Calculated properties

[PET-MAD-S 1.6 (machine-learned potential)] SnZrBa6O2 [#123], +2% uniaxial strain along [001]: strain energy = 1.525 meV/atom, applied uniaxial stress (σ > 0 for tension) = 0.721 GPa
[DFT-PBE] Zr2N2O [Pm] (remark: doubtful: it includes the strain energy of another functional's geometry): ΔEf = -2.02 eV atom⁻¹
[DFT-PBEsol] Cr2Zr3HfN6 [#164]: ΔEf = -1.19 eV atom⁻¹
[DFT-PBE] BaPbZrNbO6 [P4/nmm] (remark: doubtful: it includes the strain energy of another functional's geometry): ΔEf = -2.60 eV atom⁻¹
[GFN1-xTB (tight binding)] Cu2ClI [#166]: lowest zone-centre optic mode frequency (negative when imaginary) = 86.92 cm⁻¹
[PBEsol+D3] Zn2CdTe3 [#156], +2% uniaxial strain along [1-100]: electron effective mass m* = 0.06 mₑ
[DFT (LDA)] CdY2Se4 [#227], at 1.5 GPa: unit-cell parameter a = 11.39 Å, density = 5.442 g cm⁻³, avg. NN distance rNN = 2.637 Å, minimum first-shell distance around Y = 2.786 Å, longest Y bond length in the first coordination shell = 2.786 Å, relative volume change = -2.184 %; vs experiment: CdY2Se4 (spinel, Fd-3m) at ambient pressure: a = 11.65 Å
[vdW-DF-cx] PtTaSe4 [#10]: theoretical band gap = 0.00 eV
[DFT-r2SCAN] TaFeSrO5 [#15]: total magnetic moment per atom = 0.00 μB/atom
[DFT-PBE] AlNi2Ti2P [#160]: density = 5.104 g cm⁻³, avg. NN distance rNN = 2.392 Å, unit-cell parameter a = 3.958 Å, c = 19.50 Å, mean Ni-site bond distance (CN = 8) = 2.429 Å
[r²SCAN+rVV10] BiI (bismuth(I) iodide) [#216]: V/N = 51.5 Å³ per atom; vs experiment: BiI (C2/m): volume = 39.78 Å³/atom (diffraction)
[DFT-PBEsol] Pt2KS3 [#166]: lowest zone-centre optic mode frequency (negative when imaginary) = 50.21 cm⁻¹
[DFT-PBE] Mo3VZr2 [#194]: ΔEf = -0.12 eV atom⁻¹
[SevenNet-l3i5 (machine-learned potential)] Ba2InSbO6 [P4/mmm] (remark: without LO-TO splitting): top zone-centre optical mode = 659 cm⁻¹
[DFT (LDA)] Sb2SSeTe [#160], +1.5% biaxial strain in the (0001) plane, other dimensions held: electron effective mass m* = 0.32 mₑ
[PBE+U] VCoAgF6 [#35]: total magnetic moment per atom = 0.00 μB/atom
[DFT-PBE] Cd3SSe2 [#44]: theoretical lowest direct bandgap = 0.616 eV
[rSCAN] hexagonal diamond Sn [P63/mmc] (remark: doubtful): density of states within about 0.2 eV of the Fermi energy = 0.023 states/eV per atom
[DFT-PBEsol] Mo2F5 [#15], on the lattice of Cr2F5 (remark: doubtful): largest local magnetic moment (spin contribution) = 2.009 Bohr magnetons
[DFT-PBEsol] TiHfSr2O6 [#25] (remark: doubtful): directionally averaged hole effective mass (harmonic mean) = 1.305 mₑ
[DFT-PBE] CuY2KS4 [#63], +1% biaxial strain in the (001) plane, other dimensions held: theoretical band gap = 1.00 eV
[DFT-PBE] AlGa5Se6, sheet, +0.75% biaxial strain in its plane (remark: without LO-TO splitting): top zone-centre optical mode = 377 cm⁻¹
[DFT (LDA)] AgIn3 [I4/mmm], -2% biaxial strain in the (001) plane: V/N = 21.5 Å³ per atom
[DFT-PBEsol] PbO, sheet: unit-cell parameter a = 3.969 Å, avg. NN distance rNN = 2.318 Å, thickness between the outermost atoms = 2.397 Å, minimum first-shell distance around Pb = 2.318 Å, longest Pb bond length in the first coordination shell = 2.318 Å